| formula | symmetry | case | theory | result | measured |
|---|---|---|---|---|---|
| Na$_{2}$MgHgF$_{6}$ (sodium magnesium mercury fluoride) | R3 | -0.5% uniaxial deformation along [1-100] | GW (G₀W₀@PBE) | theoretical direct gap E$_{g}$,dir 6.105 eV | - |
| InGa$_{2}$Al$_{2}$As$_{5}$ (indium gallium aluminum arsenide) | Cm | - | PET-OMat-S (machine-learned potential) | V/N 24.8 Å³/atom | - |
| C15 TiCr$_{2}$ | - | biaxially strained by -1.5% in the (001) plane | DFT (PBEsol) | V/N 12.8 Å³/atom | unstrained TiCr2 (P63/mmc): volume = 14.05 Å³/atom (diffraction) |
| MgZr$_{2}$C (magnesium zirconium carbide) | R-3m | - | HSE06 hybrid DFT | density of states N(E) averaged over approximately E$_{F}$ ± 0.2 eV 0.317 states/eV per atom; average band velocity magnitude at E$_{F}$ 4.403 10⁵ m/s | - |
| SrMg$_{2}$AsP | P-3m1 | 2:2 superlattice | PET-MAD-S 1.6 (machine-learned potential) | bulk elastic modulus 50 GPa | - |
| Ba$_{3}$CaSe$_{4}$ (barium calcium selenide) | Cmmm | - | DFT (PBEsol) | V/N 32.8 Å³/atom | - |
| In$_{4}$BrCl$_{3}$ | Cm | - | DFT (PBEsol) | average distance d$_{avg}$ from Cl to the 5 nearest atoms 3.075 Å; average distance d$_{avg}$ from Br to the 5 nearest atoms 3.100 Å | - |
| HfZr$_{3}$Cl$_{8}$ (hafnium zirconium chloride) | R3m | - | rVV10 | c$_{33}$ 43.90 GPa; c$_{44}$ 8.63 GPa; ω$_{max}$(Γ) of the simulation cell 323.5 cm^-1; E$_{mix}$ (ref. ZrCl$_{2}$ and HfCl$_{2}$, both R3m) -0.089 meV/atom; ν$_{VRH}$ 0.256 | - |
| Al3P2As | Imm2 | +1.5% biaxial strain in the (100) plane, other dimensions held | B1WC | theoretical band-gap energy 2.16 eV | - |
| Ti2C | R-3m | - | DFT (PBEsol) | density of states N(E) averaged over approximately E$_{F}$ ± 0.2 eV 0.633 states/eV per atom; average band velocity magnitude at E$_{F}$ 2.962 10⁵ m/s; shear modulus (VRH average) 80.88 GPa; polycrystalline Young's modulus (Hill) 204.4 GPa; c$_{11}$ 326.0 GPa; c$_{12}$ 80.99 GPa | - |
| CuAgGa$_{2}$Br$_{8}$ (copper silver gallium bromide) | C2 | at p = 6 GPa | r2SCAN meta-GGA | V/N 24.6 Å³/atom | - |
| NbPt intermetallic | Pmma | - | HSE12s | theoretical band-gap energy 0.00 eV | NbPt (phase not stated): band gap = 0 eV (a metal, no gap) |